Volume, by material and method

ZnC3O3N5H5 (Cc). Measurements give 9.62 Å³/atom (296 K, diffraction). Calculations give 9.39 Å³/atom with r2SCAN+rVV10.

C9H8Cl3NO2 (P-1). Experiment gives 11.89 Å³/atom (298 K, diffraction). Calculations give 11.1 Å³/atom with r2SCAN+rVV10.

KFeB4O6F3 (P21/c). In the lab it is 10.12 Å³/atom (298 K, diffraction). Calculations give 10.23 Å³/atom with r2SCAN+U.

SmNiO3 (Pnma). Measurements give 10.96 Å³/atom (diffraction) and 10.96 Å³/atom (diffraction). Calculations give 11.16 Å³/atom with PBE, 10.83 Å³/atom with r2SCAN, 10.95 Å³/atom with r2SCAN+U and 11.36 Å³/atom with PBE+U.

Hg(AsF6)F (P21/c). In the lab it is 14.90 Å³/atom (150 K, diffraction). Calculations give 13.97 Å³/atom with r2SCAN+rVV10.

C4H20MnN2O10S2 (P-1). In the lab it is 8.71 Å³/atom (296 K, diffraction). Calculations give 8.36 Å³/atom with r2SCAN+U+rVV10.

C28H30O2S2 (P-1). Experiment gives 9.95 Å³/atom (293 K, diffraction). Calculations give 9.45 Å³/atom with PET-MAD-S 1.6+D3(BJ) (machine-learned potential), 9.198 Å³/atom with PET-OMat-S+D3(BJ) (machine-learned potential), 9.495 Å³/atom with HSE06+D3, 9.18 Å³/atom with r2SCAN+rVV10, 9.249 Å³/atom with r2SCAN+D3(BJ) and 9.194 Å³/atom with rVV10.

C3H5N5O (P21/c). Measurements give 9.49 Å³/atom (diffraction). Calculations give 8.99 Å³/atom with r2SCAN+rVV10.

ErVB4 (Pbam). Measurements give 9.90 Å³/atom (293 K, diffraction). Calculations give 9.87 Å³/atom with PBE and 9.8 Å³/atom with r2SCAN.

Na5AuSe12 (P21). Experiment gives 26.40 Å³/atom (diffraction). Calculations give 25.98 Å³/atom with r2SCAN+rVV10.

Li2W2O7 (P-1). Experiment gives 12.26 Å³/atom (diffraction). Calculations give 12.42 Å³/atom with optB88-vdW, 13.05 Å³/atom with PET-OMat-S (machine-learned potential), 12.36 Å³/atom with r2SCAN, 12.35 Å³/atom with PBEsol, 12.45 Å³/atom with HSE06, 12.36 Å³/atom with r2SCAN+U and 12.13 Å³/atom with r2SCAN+rVV10.

Cs2CuF6 (Fm-3m). Experiment gives 19.41 Å³/atom (diffraction). Calculations give 20.88 Å³/atom with PET-OMat-S (machine-learned potential), 19.26 Å³/atom with PBEsol, 23.1 Å³/atom with MACE-MPA-0 (machine-learned potential), 18.22 Å³/atom with vdW-DF-cx, 21.07 Å³/atom with PBE and 20.13 Å³/atom with PW91.